Comparing methods with experiment: lattice constant c

CaBe2Ge2-type NdNi2As2
- calculated, GGA-PBE: 9.464 Å
- expt.: 9.86 Å (diffraction)

LiErO2 (I41/amd)
- calculated, GGA-PBE: 10.57 Å
- expt.: 10.221 Å (diffraction)
- expt.: 10.2 Å (tetragonal, α-LiFeO2 type, X-ray diffraction)

Rh3Pb2Se2 (R-3m)
- calculated, r²SCAN: 14.62 Å
- calculated, GGA-PBEsol: 14.39 Å
- expt.: 14.434 Å (293 K, X-ray diffraction)
- expt.: 14.44 Å (X-ray diffraction)

Nb3SnS6 (P6322)
- calculated, r²SCAN: 14.47 Å
- expt.: 14.394 Å (single crystal, single-crystal X-ray diffraction)

CsVI3 (P63/mmc)
- calculated, r²SCAN: 6.943 Å
- expt.: 6.774 Å (diffraction)
- expt.: 6.77 Å (CsNiCl3 type)

Cu2ZnSiTe4 (I-42m)
- calculated, LDA: 11.65 Å
- expt.: 11.797 Å (stannite, 300 K)

FeAg3C6N6 (P-31m)
- calculated, GGA-PBEsol: 7.303 Å
- expt.: 7.255 Å (295 K, powder X-ray diffraction)
- expt.: 7.225 Å (x-ray powder diffraction)

scheelite-type SrMoO4 (I41/a)
- calculated, GGA-PBEsol: 11.9 Å
- calculated, PBE0: 12.04 Å
- calculated, HSE: 12.06 Å
- expt.: 12.012 Å (tetragonal scheelite, 300 K, powder XRD)

CaCu2S2 (P-3m1)
- calculated, HSE: 6.52 Å
- calculated, r²SCAN: 6.507 Å
- expt.: 6.523 Å (single crystal, single-crystal X-ray diffraction)

PtSe2 (P-3m1)
- calculated, GGA-PBEsol: 4.85 Å
- calculated, rev-vdW-DF2: 4.987 Å
- calculated, LDA: 4.767 Å
- expt.: 5.06 Å (CdI2 type (C6))
- expt.: 5.081 Å (Cd(OH)2 type, 293 K, X-ray powder diffraction)
- expt.: 5.07 Å (CdI2 type, X-ray diffraction)

NaNdSe2 (R-3m)
- calculated, GGA-PBEsol: 20.42 Å
- expt.: 20.82 Å (NaFeO2 type)

PbPdF4 (I4/mcm)
- calculated, GGA-PBE: 10.92 Å
- calculated, r²SCAN: 10.78 Å
- calculated, HSE: 10.85 Å
- expt.: 10.833 Å (KBrF4 type)